{"compound": "ScSbSe", "space_group": "P4/nmm", "system": "+3% uniaxial strain along [001]", "method": "DFT-PBEsol", "cell volume per atom [Å³/atom]": 24}
{"compound": "trigonal Cd6Se5S", "space_group": "P31m, #157", "method": "Stillinger-Weber (force field)", "cell volume per atom [Å³/atom]": 27}
{"compound": "Pb3Bi2S6", "space_group": "R-3m", "method": "SCAN+rVV10", "cell volume per atom [Å³/atom]": 26, "observed": "Pb3Bi2S6 (Cmcm): volume = 25.89 Å³/atom (diffraction)"}
{"compound": "monoclinic ordered ZrI0.5Cl0.5Br2", "space_group": "Pm, #6", "method": "rev-vdW-DF2", "cell volume per atom [Å³/atom]": 32}
{"compound": "tetragonal potassium selenide KSe8", "space_group": "I-4m2, #119", "method": "DFT-PBEsol", "remark": "doubtful: it relaxed to a cell whose proportions differ from the given one's by over 8%", "cell volume per atom [Å³/atom]": 34}
{"compound": "Z-phase TaCrN", "system": "-0.5% equibiaxial strain in (100)", "method": "rev-vdW-DF2", "cell volume per atom [Å³/atom]": 11}
{"compound": "cubic intermetallic NbNiCo4", "space_group": "F-43m, #216", "method": "DFT-r2SCAN", "cell volume per atom [Å³/atom]": 12}
{"compound": "orthorhombic intermetallic RhNiCuAl3", "space_group": "Amm2, #38", "method": "r2SCAN+rVV10", "cell volume per atom [Å³/atom]": 13}
{"compound": "monoclinic barium calcium strontium fluoride Ba2CaSr3F6", "space_group": "C2/m, #12", "method": "PET-MAD-S 1.6 (machine-learned potential)", "cell volume per atom [Å³/atom]": 26}
{"compound": "tetragonal potassium lithium zinc telluride KLiZnTe2", "space_group": "I-4m2, #119", "method": "N12-SX", "cell volume per atom [Å³/atom]": 28}
{"compound": "hexagonal zirconium titanium nitride Zr2TiN", "space_group": "P63/mmc, #194", "method": "DFT-PBEsol", "cell volume per atom [Å³/atom]": 16}
{"compound": "orthorhombic intermetallic CsLiAuBi", "space_group": "Ama2, #40", "method": "DFT-r2SCAN", "cell volume per atom [Å³/atom]": 36}
{"compound": "cubic intermetallic ZrPtNi4", "space_group": "F-43m, #216", "system": "under 7.5 GPa pressure", "method": "DFT-r2SCAN", "cell volume per atom [Å³/atom]": 12}
{"compound": "Ca3Zn2Ga", "space_group": "P4/mmm", "method": "DFT-r2SCAN", "cell volume per atom [Å³/atom]": 24}
{"compound": "rhombohedral rubidium yttrium gallium bromide Rb2YGaBr6", "space_group": "R-3, #148", "method": "DFT-PBEsol", "cell volume per atom [Å³/atom]": 36}
{"compound": "tetragonal intermetallic WMo2", "space_group": "P4/nmm, #129", "method": "DFT-PBEsol", "cell volume per atom [Å³/atom]": 15}